PBE+D3 predicts that cubic TlMnCl₃ (remark: D3 may have made this false; in its own antiferromagnetic order) has a net moment of 0.00 μB per atom.

HSEsol gives Cu₂MnAl Heusler alloy (Fm3̄m, no. 225) a volume of 13.1 Å³ per atom. Experimentally, Cu2MnAl (Fm-3m) has a volume of 13.17 Å³/atom (diffraction).

DFT (LDA) gives Ni₃(BO₃)₂ (Pnnm, no. 58) an energy of formation of -1.61 eV per atom.

RPBE gives A15 Ti₃Ir a spin moment of Ti of 0.00 μB.

PBE0 gives fcc Au an elastic constant C44 of 35.1 GPa and an elastic constant C66 of 35.1 GPa. As measured, it has a C44 of 42 GPa (cubic, single crystal, 296.5 K).

RPBE gives CaCl2-type CaBr2 (Pnnm) an energy of formation of -2.02 eV per atom. Experiment gives it a formation enthalpy of -682.8 kJ/mol.

MS2 predicts that CsOs₂O₆ (Fd3̄m, no. 227) has a net moment of 0.00 μB per atom.

revPBE predicts that rock-salt SnTe (Fm-3m) has an energy of formation of -0.28 eV per atom. In the lab, it shows a formation enthalpy of -60.7 kJ/mol (298 K).

optB86b-vdW gives tetragonal CsO₂ (I4/mmm, no. 139) a calculated band gap of 0.00 eV.

vdW-DF3-opt2 gives orthorhombic YFeO3 (Pnma) a spin moment of Fe of 3.48 μB.

revPBE+D3 predicts that Ba₆BiB₃S₁₂ (P2₁/c, no. 14) has an energy of formation of -1.52 eV per atom.

vdW-DF3-opt2 gives LaOBr (P4/nmm) a volume of 21.0 Å³ per atom. In the lab, it shows a volume of 21.31 Å³/atom (diffraction).

DFT-PBE gives cubic Laves phase NdIr₂ a lattice constant a of 7.692 Å. Experiment gives it a = 7.605 Å (C15 Cu2Mg type).

r2SCANh gives defect chalcopyrite HgIn₂Te₄ a calculated band gap of 1.44 eV. Experiment gives it a band gap of 0.86 eV (defect chalcopyrite, 298 K, structure assignment uncertain).

QSGW with the vertex predicts that B1 MgO (at the r²SCAN equilibrium geometry) has a calculated least direct gap of 8.73 eV. In the lab, MgO (Fm-3m) shows a band gap of 8.0 eV (probably optical gap).

DFT-PBE predicts that barite-type PbSO₄ has a volume of 14.1 Å³ per atom.

HISS gives KAg₂PS₄ (I4̄2m, no. 121) (at the r²SCAN equilibrium geometry) a calculated band gap of 2.84 eV. Measurements on it find a band gap of 2.92 eV (powder, optical absorption edge).

r2SCAN+D4 predicts that rock-salt LiCl (Fm-3m) has a longitudinal speed of sound of 5.69 km/s, a transverse speed of sound of 3.42 km/s and a Debye temperature of 441 K. When LiCl (Fm-3m) is measured, the longitudinal speed of sound is 5.26 km/s (298 K), the transverse speed of sound is 3.046 km/s (rock salt, 295 K, Hill average of single-crystal constants, ultrasonic pulse) and the Debye temperature is 422 K.

BLYP gives half-Heusler TiCoSb an energy of formation of -0.58 eV per atom.

r2SCAN+D4, with PBEsol+U's ε∞ gives BaDy2CuO5 (Pnma) a static permittivity of 18.0. Measurements on it find a static permittivity of 14.9 (ceramic, at 10.56 GHz).

G0W0@PBE gives SnGeS3 (P21/c) (on the r2SCAN+rVV10 structure) a calculated band gap of 2.35 eV. Experiment gives it a band gap of 2.23 eV.

r2SCAN+D3 gives TiRh3 (Pm-3m) a volume of 13.7 Å³ per atom. When it is measured, the volume is 13.96 Å³/atom (diffraction).

DFT (LDA) gives perovskite KMgF₃ (Pm3̄m, no. 221) an electronic permittivity of 2.16. When it is measured, the electronic permittivity is 2.04 (cubic perovskite).

DFT (r2SCAN) gives BaIrO₃ (Pm3̄m, no. 221) a cohesive energy of 5.22 eV per atom.